Simulation summary

[DD-RSH-CAM with spin-orbit coupling] CsNa₂BAs₂ (space group I4/mmm): calculated excess of the smallest direct bandgap over the fundamental bandgap at the DD-RSH-CAM level = 0.15 eV
[r2SCAN] BaPtSb (space group P63/mmc): ρ = 8.41 g/cc, decomposition energy ΔEd (compound minus competing phases) = 7 meV/atom, E_coh per atom = 4.51 eV/atom, electronic DOS g(EF) = 0.88 per eV per atom
[r2SCAN] Mo₂NiAl₂B₂ (space group Cmmm): V/N = 11.4 A^3/atom
[r2SCAN] Na2AuBi (space group Cmcm), temperature: 600, doping: 19: conductivity mass of electrons (n = 10¹⁹ cm⁻³, T = 600 K) = 0.25 m_e, complexity factor at 600 K under 10¹⁹ cm⁻³ electron doping = 4.0, n-type PF_max (best axis, 600 K, τ = 10 fs) = 55.2 μW/(cm K²), conductivity mass of holes (p = 10¹⁹ cm⁻³, T = 600 K) = 0.28 m_e, complexity factor at 600 K under 10¹⁹ cm⁻³ hole doping = 6.9, best-axis power factor S²σ at optimal hole doping at 600 K for a relaxation time of 10 fs = 107.0 μW/(cm K²)
[r2SCAN] Li₂CaGeO₄ (space group I4̄2m): V/N = 10.8 A^3/atom [experimental value: volume 10.89 Å³/atom (diffraction)]
[r2SCAN] InP: V/N = 25.7 A^3/atom [experimental value: volume 25.41 Å³/atom (diffraction)]
[r2SCAN] ScNbB₄ (space group Cmcm): magnetic moment = 0.00 μB per atom
[r2SCAN+rVV10, averaged at 300 K] CsMnAuTe2 (space group Cmme): average effective mass of holes = 1.47 m_e
[r2SCAN+rVV10] SrBi₂S₄ (space group Pnma): magnetic moment = 0.00 μB per atom
[r2SCAN] Ag₂SiP₂ (space group I4̄2d): clamped-ion permittivity ε∞ computed with the r2SCAN functional = 12.49
[r2SCAN+rVV10] FeGa₄As₄Se (space group Cm): enthalpy of formation = -0.37 eV/atom
[r2SCAN] AlB2-type ZrB₂ (space group P6/mmm): enthalpy of formation = -1.06 eV/atom [experimental value: formation enthalpy -292.9 kJ/mol (298 K, vapour pressure)]